{"formula": "Ir7Ti", "sg": "Fm-3m", "xc": "MS-B86bl", "ΔHf [eV per atom]": -0.39}
{"formula": "Pt2MnSc", "sg": "I4/mmm", "xc": "RPA@PBEsol", "remark": "doubtful: it includes the strain energy of another functional's geometry", "ΔHf [eV per atom]": -0.96}
{"formula": "elpasolite InNaCs2Br6", "xc": "hybrid DFT (HSE06)", "ΔHf [eV per atom]": -1.59}
{"formula": "ordered Mg0.5Zn0.5S0.75Se0.25", "sg": "P3m1", "xc": "MS1", "remark": "doubtful: it includes the strain energy of another functional's geometry", "ΔHf [eV per atom]": -1.10}
{"formula": "Nb2MgO5", "sg": "Cmcm", "xc": "DFT (r2SCAN)", "ΔHf [eV per atom]": -2.75}
{"formula": "AlGa3S2Te4", "sg": "P1", "xc": "optB88-vdW", "remark": "doubtful: it includes the strain energy of another functional's geometry", "ΔHf [eV per atom]": -0.52}
{"formula": "In2TlMn3Ti6", "sg": "Cmmm", "xc": "DFT (LDA)", "remark": "doubtful: it includes the strain energy of another functional's geometry", "ΔHf [eV per atom]": -0.24}
{"formula": "half-Heusler RhHfSb", "xc": "DFT (PBEsol)", "ΔHf [eV per atom]": -0.95}
{"formula": "KNaBa2Br6", "sg": "R3", "xc": "PBEsol+D3(BJ)", "remark": "doubtful: it includes the strain energy of another functional's geometry", "ΔHf [eV per atom]": -2.19}
{"formula": "InCu2Pt", "sg": "P4/mmm", "xc": "DFT (PBEsol)", "ΔHf [eV per atom]": -0.20}
{"formula": "RhHf", "sg": "Cmcm", "xc": "PET-OMat-S (machine-learned potential)", "ΔHf [eV per atom]": -0.86, "experiment": "RhHf (Pm-3m): formation enthalpy = -192 kJ/mol (give or take 0.023)"}
{"formula": "Sn2As2STe4", "sg": "P-3m1", "xc": "rVV10", "ΔHf [eV per atom]": -0.18}
{"formula": "Ge2Si3C3", "sg": "Pm", "xc": "DFT (r2SCAN)", "ΔHf [eV per atom]": 0.26}
{"formula": "Ru3Co3Ta2", "sg": "Fmmm", "xc": "optPBE-vdW", "ΔHf [eV per atom]": -0.20}
{"formula": "IrRuSc2", "sg": "P4/mmm", "xc": "AM05", "ΔHf [eV per atom]": -0.73}
{"formula": "Sc3AuO6", "sg": "P-1", "xc": "RPA@r2SCAN", "ΔHf [eV per atom]": -2.90}